First-principles data

According to PBEsol, AgAl in P2/m has a V/N of 16.2 Å³ per atom. In experiments on AgAl (R-3m), the volume is 17.18 Å³/atom (diffraction).
According to HSE06, CaY<sub>3</sub>Pt<sub>4</sub>Cd<sub>2</sub> in C2, No. 5 has a V/N of 21.9 Å³ per atom.
At the HSE06 level, CoIrF6 in R-3 (at 3 GPa) shows a V/N of 12.2 Å³ per atom.
At the PET-OMAD-S (machine-learned potential) level, SiC in I2<sub>1</sub>2<sub>1</sub>2<sub>1</sub>, No. 24 ((001) biaxial strain, ε = +1%) shows a V/N of 11.1 Å³ per atom. When unstrained SiC (24-layer polytype, R3m) is measured, the volume is 10.37 Å³/atom (diffraction).
At the r2SCAN+D3(BJ) level, Hg<sub>2</sub>AsI<sub>2</sub> in P-1, No. 2 (at 2 GPa) shows a V/N of 30.8 Å³ per atom.
According to PBEsol, Ag<sub>2</sub>SnSe<sub>3</sub> in Imm2, No. 44 has a V/N of 26.9 Å³ per atom.
According to PBEsol, HfZrRu<sub>2</sub>Sb<sub>2</sub> in P-4m2, No. 115 has a V/N of 20.4 Å³ per atom.
According to r2SCAN+D3(BJ), KAgF<sub>2</sub> in P6<sub>3</sub>/mmc, No. 194 ((11-20) biaxial strain, ε = +1.5%) has a V/N of 16.2 Å³ per atom.
According to LDA, Zr<sub>2</sub>SSe<sub>2</sub>Te in Pm, No. 6 has a V/N of 24.1 Å³ per atom.
At the SCAN+rVV10 level, antiperovskite Ti<sub>3</sub>AlC shows a V/N of 14.4 Å³ per atom.
According to PET-OMAD-S (machine-learned potential), Ga<sub>2</sub>AlBN<sub>4</sub> in P-42m, No. 111 ((001) biaxial strain, ε = +1.5%) has a V/N of 9.7 Å³ per atom.
At the r²SCAN level, VTl<sub>2</sub>F<sub>4</sub> in I4/mmm, No. 139 ((001) biaxial strain, ε = +2.4%) shows a V/N of 17.5 Å³ per atom.